r2SCAN run on monoclinic Sm2O3 finished: bulk modulus B = 143 GPa [measured: bulk modulus 125 GPa (polycrystal, fit of published Young's and shear moduli to zero porosity and 0 degC)]
r2SCAN run on Re2C (Pbcn) finished: bulk modulus B = 366 GPa [measured: Re2C (P63/mmc): bulk modulus 405 GPa (powder XRD under compression)]
r2SCAN run on MoCd8Zn7Si16P32 (I-4, no. 82) finished: bulk modulus B = 88 GPa
r2SCAN run on Be2C (Fm-3m, no. 225) finished: bulk modulus B = 207 GPa
r2SCAN run on La6CoPb2 (Amm2) finished: bulk modulus B = 44 GPa
r²SCAN+rVV10 run on NaCrSe2 (R-3m) finished: bulk modulus B = 56 GPa
r2SCAN run on Na3Au2Sn (Fd-3m, no. 227) finished: bulk modulus B = 38 GPa
r2SCAN run on Sc2Ti3Ge4 (P21/c) finished: bulk modulus B = 114 GPa
r2SCAN run on Sr6GeO8 (Fm-3m, no. 225) finished: bulk modulus B = 97 GPa
r2SCAN run on LiSr2Si3 (Fddd, no. 70) finished: bulk modulus B = 48 GPa
r2SCAN run on Y3Fe2Ge7 (C2/m, no. 12) finished: bulk modulus B = 86 GPa
r2SCAN run on CuPd16Se31 (P1) finished: bulk modulus B = 52 GPa
r2SCAN run on SrMgAg (Pnma) finished: bulk modulus B = 35 GPa
PBEsol run on La3Zn2Sn2 (Immm, no. 71) finished: bulk modulus B = 59 GPa
r²SCAN+U+rVV10 run on AgMg3Cr8F48 (P-1) finished: bulk modulus B = 24 GPa
r²SCAN+U+rVV10 run on KFeCl4 (Pnna, no. 52) finished: bulk modulus B = 14 GPa
r²SCAN+rVV10 run on Rb2Ag2HfS4 (C222) finished: bulk modulus B = 29 GPa
PBEsol run on V5Si (Cmmm, no. 65) finished: bulk modulus B = 204 GPa
r²SCAN+rVV10 run on Al7BN8 (Cm) finished: bulk modulus B = 223 GPa
r2SCAN run on Na5P3O10·6H2O (P-1) finished: bulk modulus B = 36 GPa
r²SCAN+rVV10 run on Bi7RhSb24Se48 (Cm, no. 8) finished: bulk modulus B = 28 GPa
r2SCAN run on Mn5Si3-type Zr5Si3 (P63/mcm) finished: bulk modulus B = 133 GPa
r2SCAN run on TaRh (Pmma) finished: bulk modulus B = 254 GPa
r2SCAN run on Sc3Se (Cmcm, no. 63) finished: bulk modulus B = 73 GPa
r2SCAN run on La3Au4Al4 (Immm, no. 71) finished: bulk modulus B = 88 GPa
r2SCAN run on LuIrCu (Imma, no. 74) finished: bulk modulus B = 166 GPa
r2SCAN run on Sr3GaO (Pm-3m, no. 221) finished: bulk modulus B = 44 GPa
r²SCAN+rVV10 run on Hf5Zn3 (P4/mmm, no. 123) finished: bulk modulus B = 123 GPa
PBEsol run on Ti6Ga2C (P-3m1, no. 164) finished: bulk modulus B = 132 GPa
r²SCAN+rVV10 run on SrLa3Te4 (Cmmm) finished: bulk modulus B = 54 GPa
r²SCAN+rVV10 run on In31RuTe16Se32 (Cm, no. 8) finished: bulk modulus B = 18 GPa
r2SCAN run on LiBeN (P2_1/c, no. 14) finished: bulk modulus B = 99 GPa